First-principles data

We ran HSE03 on In2Se (space group P-3m1, No. 164) and found that its lowest optical phonon at the zone centre (negative if imaginary) is 76.54 cm⁻¹.
When Sc2PdRh (space group P4/mmm) is calculated with vdW-DF-cx, the volume is 16.9 Å³/atom.
When MoCuAl2 (space group P4/mmm) is calculated with TM, the density of states within about 0.2 eV of the Fermi level is 0.478 states/eV per atom, the mean Fermi velocity is 4.047 10⁵ m/s, the spin polarisation near the Fermi level is 27.44 % and the largest spin moment on one atom is 0.411 μB.
We ran r2SCAN on Mo3Pb (space group Pm-3n) and found that its Poisson's ratio (Hill average) is 0.316, its longitudinal speed of sound in a polycrystal is 5.332 km/s, its transverse speed of sound in a polycrystal is 2.763 km/s and its elastic Debye temperature is 357.1 K.
We ran HSE06 on GaN (space group R3m) (at 5 GPa) and found that its volume is 11.1 Å³/atom. Experiment gives GaN (P63mc) at ambient pressure a volume of 11.52 Å³/atom (diffraction).
We ran LDA on Cs2GeClBr5 (space group I4mm, No. 107) and found that its volume is 30.1 Å³/atom.
When ZnAg2Pt2 (space group I4/mmm, No. 139) is calculated with HSE06, the computed band gap is 0.00 eV.
We ran PBEsol on Al4Rh3Ru (space group Pmmm, No. 47) and found that its resistivity at 300 K is 3.1 μΩ cm.
When YLaKRbO4 (space group P2/m, No. 10) is calculated with PBEsol, the longitudinal speed of sound in a polycrystal is 5.268 km/s, the transverse speed of sound in a polycrystal is 2.981 km/s and the elastic Debye temperature is 380.4 K.
When SnGe3Se8 (space group C2) is calculated with PBEsol, the bulk modulus is 17 GPa.
When ZnHg2CdTe2S2 (space group Amm2, No. 38) is calculated with LDA, the volume is 27.3 Å³/atom.
When ordered Si0.5Ge0.5 (space group P63mc, No. 186) (+1% biaxial strain in the (10-10) plane) is calculated with LDA, the energy relative to the unstrained cell is 2.419 meV/atom and the mean in-plane stress, positive in tension is 1.862 GPa.